DFT results

* orthorhombic SnCs2BrCl3I2 (No. 42), ε_biax = +2% in the (100) plane: r2SCAN meta-GGA theoretical lowest direct band-gap energy E_dir 1.473 eV
* tetragonal GaNa3I4 (No. 139): GGA-PBEsol conduction-band effective mass 0.28 m₀
* orthorhombic LiScBaSSe2 (No. 63), ε_biax = -1% in the (100) plane: r2SCAN meta-GGA cell volume per atom 23.2 Å^3/atom
* ZnCd3O8 (R-3): HSE06+BSE E_b^exc of the direct-exciton ground state 0.795 eV, photon energy of the first optically allowed exciton resonance 2.886 eV, real part of the complex refractive index at 589 nm with excitonic effects 2.027
* rhombohedral SnAg5 (No. 155): HSE06 hybrid DFT density of states N(E) averaged over approximately E_F ± 0.2 eV 0.247 states/eV per atom
* cubic CaRaBaSO6 (No. 216): r2SCAN+D3(BJ) cell volume per atom 13.1 Å^3/atom
* hexagonal CuCaAs (No. 194): HSE06 hybrid DFT (remark: doubtful: it includes the strain energy of another functional's geometry) ΔE_f -0.94 eV per atom
* tetragonal ZnMgBa (No. 129): HSE06 hybrid DFT (remark: doubtful: the average over energy may be far from the value at the Fermi level itself, and can even change the other way) density of states N(E) averaged over approximately E_F ± 0.2 eV 0.593 states/eV per atom
* tetragonal Cu7Rh (No. 123): GGA-PBEsol (remark: without LO-TO splitting) highest Γ-point phonon frequency 260 cm-1
* Lu2S (P63mc): r2SCAN meta-GGA resistivity ρ at 300 K 129.5 μΩ-cm
* Heusler InNi2Sc: PET-OMat-S (machine-learned potential) lowest Γ-point phonon frequency excluding acoustic modes (imaginary reported as negative) 112.4 cm-1
* orthorhombic Rb3FrTeSe (No. 24): HSE06 hybrid DFT ΔE_mix vs. P-4m2 FrRb3Te2 and P-4m2 FrRb3Se2 5.941 meV/atom
* orthorhombic SnCu2Ag (No. 38): PET-OMat-S (machine-learned potential) lowest Γ-point phonon frequency excluding acoustic modes (imaginary reported as negative) 47.91 cm-1
* cubic Al4ZnCa (No. 216): DFT-LDA density of states N(E) averaged over approximately E_F ± 0.2 eV 0.466 states/eV per atom
* RbNaBe2P2 (P4mm): MS1 ΔE_f -0.45 eV per atom
* orthorhombic In2ScN3 (No. 71): r2SCANh theoretical bandgap 1.86 eV
* tetragonal AlRhRuTi (No. 99): TPSS ΔE_f -0.91 eV per atom
* rhombohedral NbScCa2O6 (No. 148), lattice parameters set to Sr2ScNbO6 values: r2SCAN meta-GGA (remark: without LO-TO splitting) highest Γ-point phonon frequency 759 cm-1
* cubic GaCuPt2 (No. 225): BEEF-vdW ΔE_f -0.42 eV per atom
* w-BAs, at p = 4 GPa: r2SCAN meta-GGA (remark: without LO-TO splitting) highest Γ-point phonon frequency 733 cm-1; vs experiment: BAs (zinc blende, F-43m) at ambient pressure: highest zone-centre phonon 698 cm⁻¹ (single crystal, 294 K, Raman spectroscopy)
* trigonal SnPb2Se2Te (No. 164), ε_biax = +3% in the (10-10) plane: r2SCAN meta-GGA lowest Γ-point phonon frequency excluding acoustic modes (imaginary reported as negative) -64.24 cm-1
* NiBiIn4 (P4/mmm): WC cell volume per atom 25.0 Å^3/atom
* tetragonal Mg2ScSb (No. 123): r2SCAN meta-GGA basal-plane ρλ 11.17 10⁻¹⁶ Ω m², ρ_0λ along c 13.49 10⁻¹⁶ Ω m²
* Heusler GaNi2V: HSE06 hybrid DFT lowest Γ-point phonon frequency excluding acoustic modes (imaginary reported as negative) 153.0 cm-1